Simulation summary

Experimentally, unstrained MnTe (hexagonal, P63/mmc) has a density of 6 g/cm³ (298 K). DFT (LDA) predicts that manganese monotelluride (MnTe) (P6₃/mmc) (+2.4% biaxial strain parallel to (0001)) has a lattice constant a of 4.052 Å, a lattice constant c of 5.027 Å, a density of 8.482 g/cm³, a mean distance to the nearest neighbour of 2.584 Å, a shortest distance from Mn to its first shell of neighbours of 2.513 Å and a longest distance from Mn to its first shell of neighbours of 2.656 Å.
Measurements on MnPS3 (C2/m) find a = 6.077, b = 10.524, c = 6.796 Å (on the paper's own axes). rev-vdW-DF2 gives manganese thiophosphate (MnPS₃) (C2/m) (+0.8% biaxial strain parallel to (001)) a lattice constant a of 6.042 Å, a lattice constant b of 10.48 Å, a lattice constant c of 6.679 Å, a density of 2.997 g/cm³, a mean distance to the nearest neighbour of 2.154 Å and a shortest distance from P to its first shell of neighbours of 2.048 Å.
DFT-PBEsol gives LiZn (I41/amd) a lattice constant a of 4.298 Å, a lattice constant c of 6.053 Å, a density of 4.296 g/cm³ and a mean distance to the nearest neighbour of 2.628 Å.
DFT (LDA) gives BrPRu₂S₂ (P2₁) (+1.5% biaxial strain parallel to (001)) a lattice constant a of 5.787 Å, a lattice constant b of 5.754 Å, a lattice constant c of 5.714 Å, a density of 6.584 g/cm³, a mean distance to the nearest neighbour of 2.261 Å and a shortest distance from Br to its first shell of neighbours of 2.464 Å.
DFT-r2SCAN gives HfN₃NbTi (P3̄m1) (-3% uniaxial deformation along [0001]) a lattice constant a of 3.143 Å, a lattice constant c of 14.74 Å, a density of 9.515 g/cm³, a mean distance to the nearest neighbour of 2.173 Å, a shortest distance from N to its first shell of neighbours of 2.111 Å and a longest distance from N to its first shell of neighbours of 2.227 Å.
DFT-PBE gives N₆Nb₅Ta (P6̄m2) a lattice constant a of 2.981 Å, a lattice constant c of 16.72 Å, a density of 9.416 g/cm³, a mean distance to the nearest neighbour of 2.212 Å, a shortest distance from Ta to its first shell of neighbours of 2.212 Å and a longest distance from Ta to its first shell of neighbours of 2.212 Å.
DFT-PBE gives Ba₃O₉Ti₂Zr (Cmmm) a lattice constant a of 5.774 Å, a lattice constant b of 17.32 Å, a lattice constant c of 4.113 Å, a density of 6.000 g/cm³ and a mean distance to the nearest neighbour of 2.171 Å.
DFT-r2SCAN predicts that LuS₄V (I4₁/amd) (-3% uniaxial deformation along [110]) has a lattice constant a of 8.761 Å, a lattice constant c of 7.205 Å, a density of 4.260 g/cm³, a mean distance to the nearest neighbour of 2.232 Å, a shortest distance from Lu to its first shell of neighbours of 2.752 Å and a longest distance from Lu to its first shell of neighbours of 2.833 Å.
Measurements on Ni2Ge (P63/mmc) find a = 3.95, c = 5.04 Å (NiAs type, composition may deviate from nominal). DFT-PBEsol gives dinickel germanide (Ni₂Ge) (P6₃/mmc) a lattice constant a of 3.977 Å, a lattice constant c of 5.018 Å, a density of 9.183 g/cm³ and a mean distance to the nearest neighbour of 2.367 Å.
DFT-PBEsol gives InN₆Sc₅ (P2/m) a lattice constant a of 5.509 Å, a lattice constant b of 3.185 Å, a lattice constant c of 7.779 Å, a density of 5.154 g/cm³, a mean distance to the nearest neighbour of 2.224 Å and a β of the conventional cell of 90.31 °.
DFT-PBEsol predicts that Ni₂PdPt (C2/m) (-1% biaxial strain parallel to (001)) has a lattice constant a of 8.404 Å, a lattice constant b of 2.639 Å, a lattice constant c of 4.659 Å, a density of 13.66 g/cm³, a mean distance to the nearest neighbour of 2.570 Å and a shortest distance from Pt to its first shell of neighbours of 2.569 Å.
DFT-r2SCAN gives BIn₄P₅ (Cm) (+1% biaxial strain parallel to (001)) a lattice constant a of 13.25 Å, a lattice constant b of 3.999 Å, a lattice constant c of 9.768 Å, a density of 4.581 g/cm³, a mean distance to the nearest neighbour of 2.337 Å and a shortest distance from In to its first shell of neighbours of 2.521 Å.